Hg3O2Cl2 (P21/c): theory against experiment

### Density
| source | value | notes |
|---|---|---|
| measured | 8.53 g/cm³ | monoclinic, black form |
| r2SCAN | 8.43 g/cm³ | calculated |
| r2SCAN+rVV10 | 8.61 g/cm³ | calculated |
| PBE | 7.976 g/cm³ | calculated |
| r2SCAN+D4 | 8.53 g/cm³ | calculated |

### Volume
| source | value | notes |
|---|---|---|
| measured | 19.60 Å³/atom | diffraction |
| measured | 19.73 Å³/atom | diffraction |
| r2SCAN+D4 | 19.59 Å³/atom | calculated |
| MACE-MPA-0 (machine-learned potential) | 20.91 Å³/atom | calculated |
| r2SCAN | 19.83 Å³/atom | calculated |
| PBE | 20.96 Å³/atom | calculated |
| r2SCAN+rVV10 | 19.41 Å³/atom | calculated |